Computed values

formula & symmetry & functional & remark & computed band gap [eV] & measured \\
\hline
LiMg3Ga3Te8 & #7 & HSE06 hybrid DFT & - & 2.39 & - \\
CdGa2SiN4 & Pmn21 & HSEsol & - & 3.32 & - \\
ordered Rb2Se0.5S0.5 & #123 & HSE06 hybrid DFT & - & 2.81 & - \\
SmTaON2 & Pmn21 & HSE06 hybrid DFT & 4f levels left out & 2.38 & - \\
LuYSeS & R3m & DFT (PBEsol) & - & 0.00 & - \\
V2O3(SO4)2 & R32 & HSE06 hybrid DFT & - & 1.74 & - \\
Zr3Ti3W4S20 & #143 & r2SCAN+rVV10 & - & 0.21 & - \\
Ga4RhN5 & #115 & r2SCAN meta-GGA & - & 0.00 & - \\
Ca12Sb3(BO3)4As & P63/mmc & HSE06 hybrid DFT & - & 2.94 & - \\
Ca10Bi4O3 & I4/mmm & r2SCAN+rVV10 & - & 0.00 & - \\
MgBe3Te4 & #26 & HSE06 hybrid DFT & - & 2.92 & - \\
strontium selenogallate & #70 & HSE06 hybrid DFT & - & 3.07 & - \\
Li2SrO2 & Pnma & HSE06 hybrid DFT & - & 5.75 & - \\
Pb2ZnSi2O7 & P-421m & DD-r2SCANH with spin-orbit coupling & - & 5.04 & - \\
Bi4Sb3Br21 & #146 & HSE06 hybrid DFT & - & 2.26 & - \\
Bi2MgO4 & #12 & HSE06 hybrid DFT & - & 3.23 & - \\
ZnAu2GeO4 & I-42d & HSE06 hybrid DFT & - & 1.30 & - \\
Ta3V3C & #227 & r2SCAN meta-GGA & - & 0.00 & - \\
AcAl2N3 & #36 & HSE06 hybrid DFT & - & 3.34 & - \\
Rb2Sc2Te3S & #160 & DD-r2SCANH with spin-orbit coupling & - & 1.29 & - \\
GdV3O6 & #19 & HSE06 hybrid DFT & - & 2.57 & - \\
Sn(SeO4)F2 & #85 & HSE06 hybrid DFT & - & 5.44 & - \\
Cd4Te2SeS & Pm & r2SCAN+rVV10 & - & 0.54 & - \\
WReON3H2 & #6 & HSE06 hybrid DFT & - & 1.31 & - \\
Bi4Ge3O12 & I-43d & HSE06 hybrid DFT & - & 4.96 & band gap 4.1 eV (eulytite, 298 K, approximate value) \\
Bi2OS2 & P4/nmm & HSE06 hybrid DFT & - & 1.31 & optical gap 0.99 eV (from a Tauc plot that assumes a direct transition, at an unstated temperature, by diffuse reflectance, on a powder) \\
NaLi8Sb3 & #164 & HSE06 hybrid DFT & - & 1.20 & - \\
Dy4HgS2 & Cmcm & r2SCAN meta-GGA & 4f levels left out & 0.00 & - \\
ScHf4N5 & #166 & HSE06 hybrid DFT & - & 0.00 & - \\
Ba3LaRu2Ta2O12 & Pn-3m & r2SCAN meta-GGA & - & 0.00 & - \\
LiHg32Be6MoSe40 & #81 & r2SCAN+rVV10 & - & 0.00 & - \\
Ca4SnSiO4 & #31 & HSE06 hybrid DFT & - & 1.87 & - \\